DFT results

DFT-LDA gives SrB2F8 (P-3m1) a calculated band gap Eg of 7.56 eV.

r2SCAN meta-GGA gives AlAs3Ga2 (I-4m2, no. 119) (+1.2% equibiaxial strain in (001)) a calculated band gap Eg of 1.19 eV.

r2SCAN-L predicts that ordered MgS0.5Te0.5 (Pmc2_1, no. 26) has a calculated band gap Eg of 2.62 eV.

r2SCAN0 gives Ba2SSe3Zn2 (Pm, no. 6) a calculated band gap Eg of 3.85 eV.

HSEsol gives ordered Ga0.25Al0.75As (R3m, no. 160) (-3% (0001) biaxial strain, out-of-plane dimension fixed) a calculated band gap Eg of 1.73 eV. In the lab, unstrained Ga0.25Al0.75As (alloy, F-43m) shows a band gap of 2.0 eV (300 K, indirect, Schottky barrier photoresponse).

HSE06 hybrid DFT predicts that AlGa2In4P7 (R3m, no. 160) (+0.5% axial strain in the [1-100] direction) has a calculated band gap Eg of 1.56 eV.

HSE06 hybrid DFT predicts that As2Sc3Se (P6_3/mmc, no. 194) (+3% axial strain in the [0001] direction) has a calculated band gap Eg of 0.00 eV.

HSE06+D3 gives N2O (Pnma, no. 62) (strained +2.25% in shear between [001] and [100]) a calculated band gap Eg of 7.61 eV.

rev-vdW-DF2 gives Br2Pb2Se (R-3m, no. 166) (uniaxially strained by -3.6% along [1-100], zero transverse strain) a calculated band gap Eg of 1.32 eV.

HSE06 hybrid DFT predicts that Ga2In (I4/mmm, no. 139) (+2% equibiaxial strain in (001)) has a calculated band gap Eg of 0.00 eV.

HSEsol predicts that Ba6Ni5O15 (R32, no. 155) has a calculated band gap Eg of 2.40 eV.

r2SCAN+rVV10 predicts that SiC2N4 (Pn-3m) (+3.6% biaxial strain in the (111) plane) has a calculated band gap Eg of 4.55 eV.

SCAN gives HfO6SnSr2 (P4/mmm, no. 123) a calculated band gap Eg of 3.32 eV.

HSE06+D3(BJ) gives SnTaVS6 (P312) a calculated band gap Eg of 0.00 eV.

HSE06 hybrid DFT predicts that Al2Se3S2 (Cm) (-2% uniaxial strain along [010]) has a calculated band gap Eg of 2.61 eV.

r2SCAN meta-GGA predicts that a freestanding sheet of ordered PtS0.5Se1.5 has a calculated band gap Eg of 1.64 eV.

GAM predicts that fergusonite LuNbO4 (C2/c) (+4.5% biaxial strain in the (001) plane, other dimensions held) has a calculated band gap Eg of 3.70 eV.

r2SCAN meta-GGA predicts that ordered W0.75Mo0.25O3 (Pmmm, no. 47) (+1.6% equibiaxial strain in (010)) has a calculated band gap Eg of 0.62 eV.

TASK gives C20H10I8O4 (P-1, no. 2) a calculated band gap Eg of 2.34 eV.

HSE06 hybrid DFT predicts that GeMn2W (P4/mmm, no. 123) (+2.25% equibiaxial strain in (001)) has a calculated band gap Eg of 0.00 eV.

HSE06 hybrid DFT gives BaS4Se2Ta2 (Cm, no. 8) (P = 1 GPa) a calculated band gap Eg of 1.71 eV.

GW (G₀W₀@PBEsol) predicts that Mg2Pb5S5Se2 (Cm, no. 8) (uniaxially strained by -3% along [010], zero transverse strain) has a calculated band gap Eg of 0.62 eV.

SCAN+rVV10 predicts that Te3W4 (R-3m, no. 166) has a calculated band gap Eg of 0.00 eV.

DFT-LDA gives bcc Fe (Im-3m) (spins 120° spiral) a calculated band gap Eg of 0.00 eV. Experiment gives Fe (Im-3m) a band gap of 0 eV (a metal, no gap).

GW (G₀W₀@PBE) predicts that Ni2Sn2TaY (R3m, no. 160) (remark: doubtful: the step to a band edge, which was taken from another method's bands, may not hold here) has a calculated band gap Eg of 0.73 eV.

r2SCAN meta-GGA gives Ca4GeTeSe4 (I4/m) a calculated band gap Eg of 1.39 eV.

sX-LDA predicts that B4NP2As (P3m1) has a calculated band gap Eg of 0.51 eV.

DFT-LDA gives O4ScTa (Cmmm, no. 65) (-2% axial strain in the [010] direction) a calculated band gap Eg of 2.52 eV.

DFT (PBEsol) predicts that HfO2 (P4_2/nmc, no. 137) (-0.8% axial strain in the [110] direction) has a calculated band gap Eg of 4.57 eV. In the lab, unstrained HfO2 (monoclinic, P21/c) shows a band gap of 6.0 eV (approximate).

DFT (PBEsol) predicts that CuGa3La (I4mm, no. 107) (uniaxially strained by +2% along [110], zero transverse strain) has a calculated band gap Eg of 0.00 eV. Measurements on unstrained CuGa3La (I4mm) find a band gap of 0 eV (a metal, no gap).

HSE06+D3 predicts that CH6BF4N3 (R3m, no. 160) has a calculated band gap Eg of 7.45 eV. When it is measured, the optical gap is 6.42 eV (UV transmission cut-off edge).

HSEsol predicts that Zn3Se2Te (P3m1) has a calculated band gap Eg of 1.33 eV.